compound	space group	system	lab value	functional	result
Co	Fm-3m	-	C12 = 160 GPa (298 K), C44 = 92 GPa (298 K); Co (cubic close-packed (fcc), nanocrystalline, Fm-3m): ordered moment = 1.8 μB (film, 21.6 nm, for Co, 300 K, SQUID magnetometry)	DFT-PBEsol	second-order elastic constant C12 194.9 GPa; second-order elastic constant C44 164.1 GPa; maximum local spin moment 1.584 Bohr magnetons
Ni	Fm-3m	-	C12 = 154.9 GPa (single crystal, 300 K), C44 = 124.7 GPa (cubic, single crystal, 298 K), ordered moment = 0.62 μB (for Ni, neutron scattering)	DFT-PBEsol	second-order elastic constant C12 182.1 GPa; second-order elastic constant C44 153.8 GPa; maximum local spin moment 0.659 Bohr magnetons
bcc Fe	Im-3m	at 2 GPa	Fe (Im-3m) at ambient pressure: ordered moment = 2.2 μB (for Fe, neutron scattering), Poisson's ratio = 0.28 (welded), longitudinal speed of sound = 5.85 km/s (plate (bulk) velocity), transverse speed of sound = 3.23 km/s (293 K, isotropic solid); Fe (bcc, Im-3m) at ambient pressure: C44 = 116 GPa (250 K); Fe (α, Im-3m) at ambient pressure: C12 = 140 GPa (298 K)	DFT-r2SCAN	second-order elastic constant C12 166.8 GPa; second-order elastic constant C44 99.23 GPa; maximum local spin moment 2.660 Bohr magnetons; Hill-averaged Poisson ratio 0.345; vL (polycrystal) 5.888 km s⁻¹; shear sound speed (polycrystalline) 2.862 km s⁻¹